First-principles data

- RbGaO2 (Cmce, #64): DFT-r2SCAN volume 17 Å³ per atom
- Ba2H2Te (P-3m1): r2SCAN+rVV10 volume 30 Å³ per atom
- LiCa2BC2 (P4/mbm): DFT-r2SCAN volume 15 Å³ per atom
- LaRuSi (P4/nmm): DFT-r2SCAN volume 22 Å³ per atom [experiment: volume = 20.92 Å³/atom (diffraction)]
- SrSiP2 (I-42d, #122): DFT-PBE volume 23 Å³ per atom
- Ni3Si (Pm-3m): DFT-PBE volume 11 Å³ per atom
- Hg5O3 (C2, #5): rev-vdW-DF2 volume 19 Å³ per atom
- K2PbW2O8 (R-3m, #166): r2SCAN+rVV10 volume 16 Å³ per atom
- PtZnSn (F-43m, #216): DFT-PBEsol volume 19 Å³ per atom
- HBO2 (P212121, #19): r2SCAN+rVV10 volume 7 Å³ per atom [experiment: HBO2 (P21/c): volume = 8.79 Å³/atom (183 K, diffraction)]
- NaBa2O (Cmme): r2SCAN+rVV10 volume 44 Å³ per atom
- Pm3SnSe2 (Immm, #71): r2SCAN+rVV10 volume 28 Å³ per atom
- NaLi3PdH4 (P-43m, #215): DFT-r2SCAN volume 13 Å³ per atom
- KAuTe (Pmma, #51): BEEF-vdW volume 39 Å³ per atom [experiment: KAuTe (P63/mmc): volume = 30.36 Å³/atom (diffraction)]
- chalcopyrite CdSiAs2: DFT-HSE06 volume 24 Å³ per atom
- Sr6Si2NH (R3, #146): DFT-r2SCAN volume 31 Å³ per atom
- La2CBr2 (R-3m, #166): HSE06+D3 volume 27 Å³ per atom
- LaPtSb (F-43m): DFT-r2SCAN volume 27 Å³ per atom
- Pd4In2S (P4/mmm, #123): DFT-r2SCAN volume 17 Å³ per atom
- Al3B4 (Immm, #71): DFT-r2SCAN volume 9 Å³ per atom
- Hg3SO4 (C2): r2SCAN+rVV10 volume 17 Å³ per atom
- L12 MgPt3: DFT-r2SCAN volume 15 Å³ per atom [experiment: MgPt3 (P4/mmm): volume = 14.00 Å³/atom (diffraction)]
- Ba2CoTeO6 (Fm-3m, #225): r2SCAN+U volume 14 Å³ per atom
- 2H-MoSe2 (P63/mmc, #194): DFT-r2SCAN volume 22 Å³ per atom
- Y2PBr2 (P-3m1, #164): optB86b-vdW volume 27 Å³ per atom
- (NF4)(HF2) (I-4m2, #119): rev-vdW-DF2 volume 13 Å³ per atom
- Sr2GaH7 (P42/m): r2SCAN+rVV10 volume 13 Å³ per atom
- Cs2Sn(OH)6 (R-3, #148): r2SCAN+rVV10 volume 13 Å³ per atom
- CaTa4O11 (P6322): DFT-r2SCAN volume 13 Å³ per atom [experiment: volume = 12.84 Å³/atom (diffraction)]
- scheelite ErVO4: DFT-r2SCAN volume 11 Å³ per atom [experiment: ErVO4 (I41/amd): volume = 13.17 Å³/atom (diffraction)]
- antiperovskite Fe3AgN: DFT-r2SCAN volume 12 Å³ per atom
- Cs2GeBr6 (Fm-3m): r2SCAN+rVV10 volume 33 Å³ per atom